DFT results

Calculations on Tl4AsF (space group R-3m, No. 166) (+1% uniaxial strain parallel to [11-20]) with SevenNet-0 (machine-learned potential) yield a cell volume per atom of 29 A^3/atom.

As measured, TaN (P-6m2) has a volume of 10.78 Å³/atom (diffraction). With LDA, we obtain for θ-TaN a cell volume per atom of 10 A^3/atom.

Calculations on monoclinic ZrO2 (space group P21/c) (-0.8% biaxial strain in the (010) plane) with MACE-MPA-0 (machine-learned potential) yield a strain-induced change in total energy of 1.233 meV per atom and a mean in-plane normal stress in the tension-positive convention of -1.979 GPa.

With PBE0@PBE, we obtain for a freestanding sheet of Mo3Se5Te a computed lowest direct bandgap of 2.451 eV.

In the lab, unstrained SrCl2 (Fm-3m) shows a band gap of 7.5 eV (Cl K and L2). With PW91, we obtain for SrCl2 (space group P42/mnm, No. 136) (at the lattice parameters of CaCl2) a computed energy gap of 5.8 eV.

Measurements on unstrained InGaO3 (β-Ga2O3 type, C2/m) find a band gap of 3.3 eV (approximate). With HSE06@PBE, we obtain for InGaO3 (space group R-3, No. 148) (under biaxial strain of +0.8% in the (0001) plane) a computed energy gap of 3.2 eV.

Calculations on LiCuI2 (space group P4/mmm, No. 123) with PBEsol yield a formation energy from the elements of -0.7 eV/atom.

Measurements on YNbO4 (C2/c) at ambient pressure find a volume of 12.36 Å³/atom (diffraction). Calculations on YNbO4 (space group Cmmm, No. 65) (under 2.5 GPa) with PBEsol yield a cell volume per atom of 13 A^3/atom.

Measurements on unstrained Sc3BSn (Pm-3m) find a volume of 19.10 Å³/atom (diffraction). With PET-OMat-S (machine-learned potential), we obtain for Sc3BSn (space group Pm-3m, No. 221) (-1% uniaxial strain parallel to [111]) a cell volume per atom of 20 A^3/atom.

With PET-OMat-S (machine-learned potential), we obtain for In6AlP4As3 (space group R3m, No. 160) a VRH shear modulus G of 29.98 GPa, an E_VRH of 76.32 GPa, an elastic tensor component C11 of 100.9 GPa, an elastic tensor component C12 of 35.95 GPa, an elastic tensor component C13 of 29.41 GPa and an elastic tensor component C33 of 112.1 GPa.

With r²SCAN, we obtain for ordered ZnSn0.5Ge0.5O3 (space group C2/m, No. 12) (-1% uniaxial strain parallel to [001]) a longest Ge bond length in the first coordination shell of 1.969 angstrom and an average lateral strain of 0.149 %.

Calculations on ordered Mg0.5Zn0.5Te (space group P-4m2, No. 115) with HSE06@PBE yield a computed lowest direct bandgap of 2.414 eV.

In the lab, unstrained SiC (24-layer polytype, R3m) shows a volume of 10.37 Å³/atom (diffraction). With GFN1-xTB (tight binding), we obtain for 4H-SiC (+1% uniaxial strain parallel to [0001]) a cell volume per atom of 11 A^3/atom.

Calculations on TaZrCN (space group P3m1, No. 156) with PET-OMat-S (machine-learned potential) (remark: without LO-TO splitting) yield a highest phonon wavenumber at q = 0 (without LO–TO splitting) of 599 cm-1.

With LDA, we obtain for LiCdAuSn (space group F-43m, No. 216) a N(E) within ~0.2 eV of EF of 0.239 states/eV per atom.

With HSE06@PBE, we obtain for La3YO6 (space group P3m1, No. 156) (-3% uniaxial strain parallel to [1-100]) a computed lowest direct bandgap of 5.905 eV.

In the lab, BaSnO3 (Pm-3m) shows a volume of 13.87 Å³/atom (diffraction). Calculations on cubic BaSnO3 (space group Pm-3m, No. 221) with rSCAN yield a cell volume per atom of 14 A^3/atom.

With PBEsol, we obtain for ordered Ge0.25Si0.75C (space group P3m1, No. 156) (-1.5% uniaxial strain parallel to [0001]) a cell parameter a of 3.120 angstrom, a lattice parameter c of 10.04 angstrom, a theoretical density of 4.020 g/cm^3, a mean NN distance of 1.880 angstrom, a shortest C nearest-neighbour distance of 1.857 angstrom and a longest C bond length in the first coordination shell of 1.969 angstrom.

Calculations on Cu2CdSnO4 (space group I4mm, No. 107) with rev-vdW-DF2 yield a cell volume per atom of 13 A^3/atom.

With PET-OMAD-S (machine-learned potential), we obtain for WPb2 (space group P6222, No. 180) (under 0.5 GPa) a cell volume per atom of 22 A^3/atom.

Experiment gives OsSi (Pm-3m) a density of 13.98 g/cm³ (CsCl type) and a = 2.963 Å (CsCl type). Calculations on OsSi (space group Pm-3m, No. 221) with PBEsol yield a theoretical density of 14.29 g/cm^3, a mean NN distance of 2.545 angstrom, a cell parameter a of 2.938 angstrom and a minimum Os–neighbor distance d_min of 2.545 angstrom.

With rSCAN, we obtain for BaYAs (space group I4/mmm, No. 139) (under biaxial strain of -1% in the (110) plane) a N(E) within ~0.2 eV of EF of 0.909 states/eV per atom.

Calculations on ordered Si0.125Ge0.875 (space group P-43m, No. 215) ((111) in-plane biaxial strain of +1.6%, no out-of-plane cell relaxation) with PBEsol yield a lowest optical-branch frequency at the BZ center (negative for an imaginary mode) of 74.28 cm-1.

Calculations on Ga2AlN3 (space group P-3m1) (on the lattice of Sc2AlN3) with PBE yield a B0 of 123 GPa.

In experiments on Ti2O3 (R-3c), the volume is 10.44 Å³/atom (diffraction). With MACE-MPA-0 (machine-learned potential), we obtain for corundum-type Ti2O3 (space group R-3c, No. 167) a cell volume per atom of 11 A^3/atom.

Calculations on AlBP2 (space group P-3m1, No. 164) with revTPSS yield a N(E) within ~0.2 eV of EF of 0.296 states/eV per atom.

Calculations on Y2GaSn2As (space group Amm2) (-2.4% uniaxial strain along [100]) with MACE-MPA-0 (machine-learned potential) yield a cell volume per atom of 24 A^3/atom.

Calculations on FeCo2Si (space group Fm-3m) (+0.5% biaxial strain in the (001) plane) with MACE-MPA-0 (machine-learned potential) yield a strain-induced change in total energy of 0.286 meV per atom and a mean in-plane normal stress in the tension-positive convention of 0.850 GPa.

With rSCAN, we obtain for ordered W0.8Mo0.2 (space group R-3m, No. 166) (under biaxial strain of +2% in the (0001) plane) a N(E) within ~0.2 eV of EF of 0.420 states/eV per atom.

When Rb2S3 (Cmc21) is measured, the volume is 30.28 Å³/atom (diffraction). Calculations on Rb2S3 (space group Cmc21, No. 36) with PBEsol yield a cell volume per atom of 29 A^3/atom.

Calculations on ordered Ta0.5Nb0.5C (space group Pmc21, No. 26) (at the lattice parameters of TaNbN2) with PBE yield a mean NN distance of 2.036 angstrom and a ⟨d⟩ from the C site to its 4 NNs of 2.041 angstrom.

With PBEsol, we obtain for ScGaO3 (space group R3c, No. 161) (-3% uniaxial strain parallel to [0001]) a cell volume per atom of 10 A^3/atom.